Calculated properties

| Compound | Symmetry | Case | Method | Remark | Theoretical band gap [eV] | experimental value |
|---|---|---|---|---|---|---|
| Mg3GeO4 | Cm, #8 | - | rev-vdW-DF2 | - | 2.1 | - |
| Tl3Al3P3SbAs2 | P31m, #157 | - | B3LYP | - | 1.0 | - |
| ordered GaP0.4As0.4Sb0.2 | Cm, #8 | - | DFT-LDA | - | 0.4 | - |
| As2Se3 | - | atomically thin sheet, uniaxially strained by +2.4% along a shortest lattice vector | HSE06+D3(BJ) | - | 1.1 | - |
| Ru6Ir | P-3m1, #164 | (10-10) plane strained biaxially by -0.8% | DFT (r2SCAN) | - | 0.0 | - |
| Ba3ZrHf2O9 | P4/mmm | - | DFT (r2SCAN) | - | 3.9 | - |
| TlRbAu2O4 | Amm2, #38 | - | HSE06@PBE | - | 2.9 | - |
| hexagonal Na3Bi | P6_3/mmc, #194 | - | PBE0 | - | 0.9 | Na3Bi (P63/mmc): band gap 0.36 eV (film, 1 layer, 5 K, scanning tunnelling spectroscopy) |
| ordered MoS0.5Se1.5 | P3m1, #156 | - | HSE06@PBE | - | 1.1 | - |
| Sr2MgSn2O7 | P-42_1m, #113 | - | PBE+D3(BJ) | - | 2.5 | - |
| Cs2WI6 | Fm-3m | - | DFT (PBEsol) | - | 0.0 | - |
| InCl | - | atomically thin sheet | HSE06@PBE | - | 3.5 | - |
| ordered NiGe0.25Si0.75 | R3, #146 | (0001) plane strained biaxially by +0.5% | DFT (PBE) | - | 0.0 | - |
| NiLiF3 | Pm-3m, #221 | - | WC | doubtful | 0.0 | - |
| ordered ZnSe0.5Te0.5 | P2/m, #10 | constrained to the Mn2SeTe lattice | DFT (PBE) | - | 0.0 | unstrained ZnSe0.5Te0.5 (alloy, F-43m): band gap 2.12 eV |
| Pb2Si4CGe5 | P3m1, #156 | 6 GPa | DFT (r2SCAN) | - | 0.0 | - |